compound  space group  system  method  remark  result  experimental value
trigonal MoTaSe₃Te  P3m1  P_Se (site 1 of 3), 1/12 substitution  r²SCAN+rVV10  doubtful: it includes the strain energy of another functional's geometry  substitution energy 1.13 eV  -
monoclinic Ga₂Te₂ClI  P2/m  isolated sheet, 4 layers thick  LDA  doubtful  conduction-band effective mass 0.30 m_0  -
orthorhombic tin germanide SnGe  Fmmm  V_Sn[0], in-plane strain: +3% biaxial, plane: (001), cell size: 36 atoms, μ_Sn at the Sn-rich limit  r2SCAN  doubtful: it includes the strain energy of another functional's geometry  E_form 0.94 eV  -
YCrO3  Pnma  (100) surface, 11.0 Å film  PBE+U  not the ground state  magnetic moment per atom 0.60 μ_B/atom  -
aluminum indium gallium selenide Al₃In₂GaSe₆  -  isolated sheet  MS2  doubtful: it includes the strain energy of another functional's geometry  enthalpy of mixing from the two-dimensional end members In₅GaSe₆ and Al₅GaSe₆ of the same structure type -3.146 meV atom⁻¹  -
Mg2TiSiO6  Cm  -  RPBE  doubtful: it includes the strain energy of another functional's geometry  E_f -2.54 eV per atom  -
2H-SnS2  P-3m1  sheet, 3 layers  HSE06@PBE  -  electron affinity χ 4.98 eV  SnS2 (P-3m1): electron affinity 4.16 eV (single crystal, 300 K, slight surface contamination, possible band bending, XPS and IPES)
In4Se3S  P21  -  PBEsol+D3  -  E_f -0.58 eV per atom  -
monoclinic tantalum tin selenide TaSnSe₄  P2/m  isolated sheet, 2 layers thick  r2SCAN  -  work function Φ 5.42 eV  -
hexagonal gallium selenide GaSe  P-6m2  isolated sheet, thickness 1 layer  r2SCAN  -  electron affinity χ 3.62 eV  GaSe (phase not stated): electron affinity 3.35 eV
rhombohedral Pt₂STe  R3m  isolated sheet, thickness 1 layer  PBE+D3(BJ)  -  cleavage energy 0.95 J m-2  -
hexagonal Li-Pt-Sn compound LiPt₂Sn  P6₃/mmc  Ni_Li, 1/8 substitution  PBEsol  -  near-Fermi-level density of states (DOS, window half-width ≈ 0.4 eV) 0.506 states/eV per atom  -
Bi2Sb2SeTe5  P2/m  sheet, 1 layer  HSE06  -  theoretical band gap 1.10 eV  -
orthorhombic zirconium tungsten ruthenium silicide Zr₃WRu₂Si₃  Amm2  (010) surface, film thickness 11.9 Å  BLYP  -  theoretical band gap 0.00 eV  -
face-centered cubic Ti  -  -  PBE  -  cell volume per atom 17.4 Å^3/atom  Ti (P63/mmc): volume 17.66 Å³/atom (diffraction)
orthorhombic zirconium titanium silicide ZrTiSi₂  Pmn2₁  (100) surface, film thickness 7.4 Å  PBEsol  -  surface energy γ 2.09 J m-2  -
Ti4CN  I-4m2  -  vdW-DF-cx  -  theoretical band gap 0.00 eV  -
orthorhombic Co-Pt compound CoPt  Pmma  -  MEAM (force field)  -  frequency of the lowest Γ-point optical mode (negative values denote imaginary frequencies) 85.34 cm^-1  -
Ge2NCl  Pmn21  sheet, 1 layer  HSE06@PBE  -  theoretical band gap 1.43 eV  -
beta-Si₃N₄  -  Ga_Si, 1/12 substitution  SevenNet-l3i5 (machine-learned potential)  -  substitution energy 3.42 eV  -
Li2ZnCdAs2  P-4m2  -  PBE  -  cell volume per atom 19.4 Å^3/atom  -
monoclinic Pt-Ni compound PtNi₆  C2/m  (100) surface, film thickness 14.9 Å  PBEsol  -  near-Fermi-level density of states (DOS, window half-width ≈ 0.2 eV) 1.625 states/eV per atom; degree of spin polarisation around E_F -72.58 %; maximum site-projected spin moment 0.728 Bohr magnetons  -
rhombohedral HfSiC₂  R3m  Hᵢ[0], 28-atom supercell, elemental reference states  rSCAN  doubtful: it includes the strain energy of another functional's geometry  E_form 0.93 eV  -
orthorhombic ZnMgGeO₄  Imma  -  RPBE  doubtful: it includes the strain energy of another functional's geometry  E_f -1.70 eV per atom  -